Calculated properties

Task: estimate the GGA-PBEsol result for Rb2LiAlF6 (rubidium lithium aluminum fluoride) in Fm-3m (remark: without LO-TO splitting).
Answer: highest Γ-point phonon frequency 533 1/cm

Task: estimate the r²SCAN result for Li6S2Se in I4/mmm (+0.75% (001) biaxial strain) (remark: without LO-TO splitting).
Answer: highest Γ-point phonon frequency 481 1/cm

Q: What does PET-OMAD-S (machine-learned potential) give for Hf3Al2B4 in R32 (+1.6% uniaxial strain along [1-100], other dimensions held) (remark: without LO-TO splitting)?
A: The highest Γ-point phonon frequency is 718 1/cm.

Q: What does MACE-MPA-0 (machine-learned potential) give for CSc2SiTi in P4/mmm (with the lattice vectors of Sc2TiGaC) (remark: without LO-TO splitting)?
A: The highest Γ-point phonon frequency is 445 1/cm.

Q: What does PET-MAD-S 1.6 (machine-learned potential) give for Ag2CdSiS3Te in Cm (remark: without LO-TO splitting)?
A: The highest Γ-point phonon frequency is 487 1/cm.

Q: What does GGA-PBEsol give for rutile germanium oxide in P42/mnm (remark: without LO-TO splitting)?
A: The highest Γ-point phonon frequency is 817 1/cm.
Experiment gives it a highest zone-centre phonon of 870 cm⁻¹ (rutile, single crystal, B2g, Raman).

Task: estimate the r²SCAN result for ordered GaP0.8As0.2 in R3m (remark: without LO-TO splitting).
Answer: highest Γ-point phonon frequency 386 1/cm

Task: estimate the MACE-MPA-0 (machine-learned potential) result for GeO2Sr in Pmmn (remark: doubtful: it relaxed to a cell whose proportions differ from the given one's by over 8%; without LO-TO splitting).
Answer: highest Γ-point phonon frequency 719 1/cm

Task: estimate the HSE result for the Zr-V-W compound ZrVW2 in P4/mmm (remark: without LO-TO splitting).
Answer: highest Γ-point phonon frequency 299 1/cm

Task: estimate the HSE result for LaAlSe2 (lanthanum aluminum selenide) in P21 (with the lattice vectors of LaGaSe2) (remark: without LO-TO splitting).
Answer: highest Γ-point phonon frequency 321 1/cm

Task: estimate the PET-OMat-S (machine-learned potential) result for Li3UO4 (lithium uranium oxide) in I4/mmm (ε_[100] = +1%, uniaxial) (remark: without LO-TO splitting).
Answer: highest Γ-point phonon frequency 595 1/cm

Task: estimate the r²SCAN result for the Nb-Pt compound Nb4Pt in Fmmm (with the lattice vectors of Nb4Ni) (remark: without LO-TO splitting).
Answer: highest Γ-point phonon frequency 234 1/cm

Task: estimate the r²SCAN result for Rb2MnCl4Br2 in I4/mmm (on the lattice of K2MnCl4Br2) (remark: without LO-TO splitting).
Answer: highest Γ-point phonon frequency 349 1/cm

Task: estimate the r²SCAN result for Cs2VI3F in Immm (remark: without LO-TO splitting).
Answer: highest Γ-point phonon frequency 253 1/cm

Task: estimate the GGA-PBEsol result for AsCd4Cs2K2P3 in Cm (remark: without LO-TO splitting).
Answer: highest Γ-point phonon frequency 298 1/cm

Task: estimate the r2SCAN+rVV10 result for PtS2Se4V2 in P3m1 (remark: without LO-TO splitting).
Answer: highest Γ-point phonon frequency 335 1/cm

Q: What does MACE-MPA-0 (machine-learned potential) give for Mg3TaN3 (magnesium tantalum nitride) in Cmcm (+2% (100) biaxial strain) (remark: without LO-TO splitting)?
A: The highest Γ-point phonon frequency is 786 1/cm.

Q: What does r²SCAN give for the Ba-Sr-Mg-Bi compound Ba2SrMg2Bi4 in C2/m (remark: without LO-TO splitting)?
A: The highest Γ-point phonon frequency is 222 1/cm.

Task: estimate the rVV10 result for TeS2 (tellurium disulfide) in R-3m (ε_biax = -3% in the (0001) plane, all other strains zero) (remark: without LO-TO splitting).
Answer: highest Γ-point phonon frequency 296 1/cm

Q: What does GGA-PBEsol give for D022 vanadium trialuminide (ε_biax = +1% in the (110) plane, all other strains zero) (remark: without LO-TO splitting)?
A: The highest Γ-point phonon frequency is 391 1/cm.

Q: What does PET-MAD-S 1.6+D3(BJ) (machine-learned potential) give for Ba2F2Se in I4/mmm (remark: without LO-TO splitting)?
A: The highest Γ-point phonon frequency is 276 1/cm.

Task: estimate the r²SCAN result for Ba2AgP in R-3m (remark: without LO-TO splitting).
Answer: highest Γ-point phonon frequency 198 1/cm

Q: What does EAM (force field) give for hcp Al in P63/mmc (remark: without LO-TO splitting)?
A: The highest Γ-point phonon frequency is 290 1/cm.

Task: estimate the PET-MAD-S 1.6+D3(BJ) (machine-learned potential) result for beta-white elemental phosphorus (remark: without LO-TO splitting).
Answer: highest Γ-point phonon frequency 621 1/cm
Measurements on P (orthorhombic A17 black phosphorus, Cmce) find a highest zone-centre phonon of 467 cm⁻¹ (Raman).

Task: estimate the HSE result for AsCuOSi in R3m (remark: without LO-TO splitting).
Answer: highest Γ-point phonon frequency 960 1/cm

Task: estimate the PET-OMat-S (machine-learned potential) result for Al3AuCuNiY3 in P-6 (remark: without LO-TO splitting).
Answer: highest Γ-point phonon frequency 261 1/cm

Q: What does r²SCAN give for B2Mn2Si in Cmmm (ε_biax = -2.4% in the (001) plane, all other strains zero) (remark: without LO-TO splitting)?
A: The highest Γ-point phonon frequency is 1041 1/cm.

Q: What does HSE give for YScIn2N4 in P4mm (-2% biaxial strain in the (001) plane) (remark: without LO-TO splitting)?
A: The highest Γ-point phonon frequency is 614 1/cm.

Q: What does r²SCAN give for Al4NAs2Sb in I-42m (at 0.5 GPa) (remark: without LO-TO splitting)?
A: The highest Γ-point phonon frequency is 587 1/cm.

Q: What does MACE-MPA-0 (machine-learned potential) give for the Zr-Ni-Al compound ZrNi6Al in P4/mmm (+1.5% (110) biaxial strain) (remark: without LO-TO splitting)?
A: The highest Γ-point phonon frequency is 273 1/cm.

Q: What does GGA-PBEsol give for 2H-gallium(III) arsenide (remark: without LO-TO splitting)?
A: The highest Γ-point phonon frequency is 263 1/cm.
Experiment gives GaAs (P63mc) a highest zone-centre phonon of 267 cm⁻¹ (nanostructure, Raman scattering at room temperature).

Task: estimate the GGA-PBEsol result for the Zr-Ag-Al compound Zr2AgAl3 in R-3m (remark: without LO-TO splitting).
Answer: highest Γ-point phonon frequency 459 1/cm